First-principles data

r²SCAN predicts that the (001) surface plane of V2Pd5 intermetallic (space group C2/c, #15) (7.0 Å film) has a net magnetic moment of 0.47 μB/atom.
SOGGA gives a (10-10)-oriented film of rubidium lithium chromium iodide Rb2LiCrI6 (about 14 Å thick (on the ordered crystal's own axes)) a net magnetic moment of 0.30 μB/atom.
PBEsol+SOC predicts that the (100) surface plane of U2Co2Sn intermetallic (space group P4/mbm, #127) (10.8 Å film) has a net magnetic moment of 0.22 μB/atom.
PBEsol predicts that the (111) surface plane of neptunium hydride NpH2 (space group Fm-3m, #225) (14.8 Å film) (remark: not the ground state) has a net magnetic moment of 1.32 μB/atom.
rMS-RPBEl gives the (11-20) surface plane of BaIrNiCu intermetallic (space group R3m, #160) (4.2 Å film) a net magnetic moment of 0.22 μB/atom.
r²SCAN gives the scheelite-type EuMoO4(001) surface (11.5 Å film) a net magnetic moment of 1.17 μB/atom.
optB86b-vdW+U+SOC gives the dysprosium hydride DyH2 (space group Fm-3m, #225) a net magnetic moment of 1.68 μB/atom.
BLYP predicts that the SrFeO6I(11-20) surface (space group P312, #149) (7.8 Å film) (remark: not the ground state) has a net magnetic moment of 0.41 μB/atom.
PBEsol+SOC predicts that CoPd3 intermetallic (space group P4/mmm, #123) has a net magnetic moment of 0.71 μB/atom. When CoPd3 (alloy, Fm-3m) is measured, the saturation moment per atom is 0.85 μB (magnetic induction).
r²SCAN gives the (100) surface plane of iron boride FeB (space group Cmcm, #63) (5.7 Å film) a net magnetic moment of 0.98 μB/atom.
WC gives the thallium cobalt chloride TlCoCl3 (space group P6_3/mmc, #194) a net magnetic moment of 0.60 μB/atom.
BEEF-vdW gives the (101) surface plane of TiPd3Zn2 intermetallic (space group P4/mmm, #123) (11.0 Å film) a net magnetic moment of 0.13 μB/atom.
r²SCAN gives the (110) surface of PuBi (space group Fm-3m) (6.7 Å film) (remark: not the ground state; doubtful: the cell isn't fully relaxed) a net magnetic moment of 2.55 μB/atom.
HSE06+D3 gives AgCoCl3 (space group Cmc21) (remark: not the ground state) a net magnetic moment of 0.60 μB/atom.
HSE06 gives a (10-10) film of Pd4Cu3Ga2 (about 7 Å thick (on the ordered crystal's own axes), with Mn for the outermost Cu) a net magnetic moment of 0.54 μB/atom.
r²SCAN gives the (0001) surface of EuCd2Sb2 (space group P-3m1) (7.4 Å film) a net magnetic moment of 1.40 μB/atom.